[GW (G0W0 from HSE06)] B20 RuGe in P213, +1% uniaxial strain along [111] (remark: doubtful): computed direct band gap = 0.620 eV [measured: unstrained RuGe (B20 cubic, P213): band gap = 0.15 eV (ceramic, electrical resistivity)]
[r2SCAN-L] Cs2ZnCl2Br2 in I4/mmm, #139, on the lattice of Cs2CdCl2Br2: computed direct band gap = 3.291 eV
[HSE06] CsNa2P in R3m, #160: computed direct band gap = 0.659 eV, hole conductivity effective mass (directional harmonic mean) = 0.713 m_0
[B1WC] SnSi3 in P3m1, #156: computed direct band gap = 0.847 eV
[HSE06] Ba3Zn2O5 in Immm, #71: computed direct band gap = 1.543 eV
[PBEsol] ScAuSe2 in P-3m1 (remark: doubtful: the gap is so narrow that the bands may be crossed or inverted): computed direct band gap = 0.458 eV
[DD-RSH-CAM] TiPtSi in F-43m, #216, +0.5% biaxial strain in the (001) plane: computed direct band gap = 2.478 eV
[PBEsol] SnGeSe4 in P-42c, #112: computed direct band gap = 0.295 eV